Computed values

Co2MnGe (Fm-3m), biaxially strained by -1.6% in the (001) plane / GGA-PBEsol / density of states within about 0.2 eV of the Fermi energy 0.320 states/eV per atom / Fermi-surface average of v_F 5.004 10⁵ m/s / spin polarisation of the electronic states near the Fermi level 92.42 % / highest spin moment of any atom 2.980 μ_B / energy relative to the unstrained structure 4.947 meV/atom / mean in-plane stress σ_∥ (positive = tensile) -4.295 GPa; vs experimental value: unstrained Co2MnGe (Fm-3m): ordered moment = 3.25 μB (for Mn, XMCD)
NbTa3O6 (P-1), -2.4% strain applied along the [100] axis / r²SCAN / unit-cell edge length a 6.554 Å / unit-cell parameter b 6.747 Å / cell parameter along the c axis 6.756 Å / mass per unit volume 8.988 g/cm3 / mean nearest-neighbor separation 2.016 Å / shortest bond length from Nb to its first coordination sphere 2.103 Å